Calculated properties

compound; symmetry; case; theory; remark; result; expt.
Y2TaNbO8; C2, monoclinic; neutral yttrium vacancy (site 1 of 2), 24-atom supercell, elemental reference states; SevenNet-l3i5 (machine-learned potential); -; defect formation energy 13.9 eV; -
wurtzite gallium nitride; P6_3mc, hexagonal; (10-10) facet, slab thickness = 8.4 Å; LDA; -; ionization energy 6.0 eV; "GaN (P63mc): ionisation energy = 7.5 eV (p-type; sum of electron affinity and band gap)"
Pt2CdZn; P4/mmm, tetragonal; -; LDA; -; volume 15 Å³/atom; volume = 15.22 Å³/atom (diffraction)
MoReSe4; Cm, monoclinic; -; LDA; doubtful: it includes the strain energy of another functional's geometry; energy of formation -0.4 eV/atom; -
vanadium pentoxide; Pmmn, orthorhombic; (010) facet, slab thickness = 5.8 Å; LDA; -; "mean distance to the nearest neighbour 1.691 Å; distance between the film's outermost nuclei 4.336 Å; shortest distance between two atoms 1.602 Å"; -
TlTiPSe5; C2/m; -; GGA-PBEsol; doubtful; mean electron mass 1.15 m_e; -
Zn2VAsO7; Cm, monoclinic; nitrogen-on-oxygen substitution (site 3 of 5), 1 of 21 replaced; GGA-PBEsol; -; "lattice constant a 6.492 Å; lattice constant b 8.555 Å; lattice constant c 4.940 Å; mean distance from the doped site to its nearest neighbour 1.818 Å; change in volume per atom 0.949 %"; -
rhombohedral KNbO3; R3m; Ta substituting for Nb, 1 in 7; GGA-PBE; -; substitution energy -0.5 eV; -